DFT results

| Compound | Space group | System | Theory | Remark | Result | experiment |
|---|---|---|---|---|---|---|
| TiSn₃S₇Se | - | neutral Se-on-S antisite defect (Se_S) (site 3 of 5) in a sheet, 36 atoms per supercell | SCAN | - | computed largest Eg near the Fermi energy 0.777 eV; computed HOMO-LUMO gap 0.777 eV | - |
| (110)-oriented lithium hydride surface | #225 | t_film = 7.0 Å | PBE+D4 | - | computed minimum direct band gap 3.069 eV | - |
| Bi₂Sb₂SeTe₅ | #12 | sheet, 3 ML | DFT-LDA | - | ionization energy 5.17 eV | - |
| HfNbS₄ | #164 | Sb atom occupying a Nb lattice site (Sb_Nb), substituted fraction x = 1/4 | r²SCAN+rVV10 | - | energy of substitution 2.65 eV | - |
| clausthalite (lead selenide) | - | neutral Se vacancy (V_Se), 32-atom host supercell, Pb-rich regime | MACE-MPA-0 (machine-learned potential) | - | ΔEf 0.85 eV | - |
| RuRhCo₂ | #123 | - | MACE-MPA-0 (machine-learned potential) | - | B0 232 GPa | - |
| (112̄0)-oriented GaAlNP surface | #156 | t_film = 5.2 Å | GGA-PBEsol | - | surface energy σ 0.75 J m-2 | - |
| Hf4CN3 | R-3m | (11-20) surface, 8.0 Å film | GGA-PBEsol | - | average nearest-neighbor distance 2.164 angstrom; distance between the top and bottom atomic planes of the slab 6.446 angstrom; shortest interatomic distance d_min 2.101 angstrom | - |
| rock-salt InN | Fm-3m | (001) surface, 4.7 Å film | DFT-LDA | - | density of states N(E) averaged over approximately EF ± 0.2 eV 0.154 states/eV per atom | - |
| TlBiSe2 | R-3m | Co substituting for Tl, under +2% of biaxial strain in the (0001) plane (on the ordered crystal's own axes), 1 in 7 | GGA-PBEsol | - | lattice parameter along the a axis 4.322 angstrom; unit-cell parameter c 20.74 angstrom; doped-site bond distance d_avg, averaged over the 6 nearest neighbours 2.599 angstrom; change in average atomic volume -4.915 % | - |
| V₆GaSi | #200 | As atom occupying a Si lattice site (As_Si), substituted fraction x = 1/4 | GGA-PBE | - | maximum spin magnetic moment on a single atom 0.140 μB | - |
| MgZnO2 | P4/mmm | - | HSE06@PBE | - | computed electronic band gap 3.48 eV | MgZnO2 (alloy, P63mc): band gap = 4.5 eV (film) |
| (110)-oriented Al₂PAs surface | #31 | t_film = 3.4 Å | GGA-PBE | - | ionization energy 5.57 eV | - |
| BiSbSe₂Te | #160 | sheet, 3 ML | PBE+D3(BJ) | - | computed minimum direct band gap 0.487 eV | bulk BiSbSe2Te (tetradymite solid solution, R-3m): band gap = 0.3 eV (77 K, scanning tunneling spectroscopy) |
| Fe3Si | Fm-3m | - | GGA-PBEsol | - | magnetic moment per atom 1.21 μB per atom | saturation moment per atom = 1.2 μB (saturation magnetization) |
| (110)-oriented tantalum carbide surface | #216 | t_film = 10.2 Å | WC | - | density of states N(E) averaged over approximately EF ± 0.2 eV 0.405 states/eV per atom | - |
| Sc₂InAlN₄ | #119 | Ga atom occupying a Sc lattice site (Ga_Sc) (site 1 of 2), substituted fraction x = 1/8 | r²SCAN | - | lattice parameter along the a axis 4.468 angstrom; unit-cell parameter c 8.805 angstrom; doped-site bond distance d_avg, averaged over the 6 nearest neighbours 2.243 angstrom; change in average atomic volume -1.088 % | - |
| CuAu-I ordered InGaAs2 | P-4m2 | neutral As vacancy, 32-atom cell | revPBE | doubtful | cell spin magnetic moment 0.397 μB; maximum spin magnetic moment on a single atom 0.071 μB | - |
| Ba₂ZrTiO₆ | #8 | neutral O vacancy (V_O) (next to 1 Ti), 30 atoms per supercell | r²SCAN | doubtful: the moment doesn't fit the electron count, so bands are partly filled on this k-mesh | computed largest Eg near the Fermi energy 2.492 eV; computed HOMO-LUMO gap 0.000 eV | undoped Ba2ZrTiO6 (alloy, Pm-3m): band gap = 3.3 eV (diffuse reflectance) |
| Co₃Ag | #139 | - | EAM (force field) | without LO-TO splitting | highest optical phonon frequency at Γ 261 1/cm | - |
| InI | Cmcm | (001) surface, 9.3 Å film | PET-OMat-S (machine-learned potential) | - | surface energy σ 0.10 J m-2 | - |
| Zn₃CdSn₂O₈ | #6 | neutral interstitial O (Oᵢ), 28-atom simulation cell, with respect to the elemental phases | GGA-PBEsol | - | ΔEf 1.48 eV | - |
| HfPtS₄ | #12 | sheet, 2 ML | r²SCAN+D3(BJ) | - | cleaving energy 0.30 J m-2 | - |
| KBi₂ | #141 | Sr atom occupying a K lattice site (Sr_K), +3.6% equibiaxial strain parallel to (001), Sr doping level 12.5% | GGA-PBEsol | doubtful | density of states N(E) averaged over approximately EF ± 0.4 eV 0.471 states/eV per atom | - |
| NaSn₂As₂ | #166 | Si atom occupying an As lattice site (Si_As), substituted fraction x = 1/14 | GGA-PBE | - | density of states N(E) averaged over approximately EF ± 0.4 eV 0.305 states/eV per atom | - |
| chalcopyrite-type zinc tin phosphide | - | - | DFT-LDA | - | V/N 21.8 Å³ per atom | - |
| (110)-oriented IrCuAl₂ surface | #67 | t_film = 6.5 Å | r²SCAN | - | surface energy σ 1.78 J m-2 | - |
| H₄PF | #186 | neutral H vacancy (V_H) (next to 1 F), 36 atoms per supercell | GGA-PBEsol | doubtful | maximum spin magnetic moment on a single atom 0.097 μB | - |
| In₂TeSe | #160 | Zn atom occupying an In lattice site (Zn_In) (next to 1 In and 3 Te), doped with 25% zinc, biaxially strained by -4.5% in the ordered crystal's own (0001) plane | r²SCAN+D3(BJ) | - | computed largest Eg near the Fermi energy 0.589 eV; computed HOMO-LUMO gap 0.000 eV | - |
| Hg3Zn2SeTe4 | R3m | - | r²SCAN+D4 | - | computed electronic band gap 0.00 eV | - |
| V₂MoWO₈ | #1 | - | MACE-MPA-0 (machine-learned potential) | - | θD^el 503.6 K | - |
| (010)-oriented lanthanum yttrium oxide surface | #11 | t_film = 7.5 Å | DFT-LDA | - | electron affinity χ 1.61 eV | - |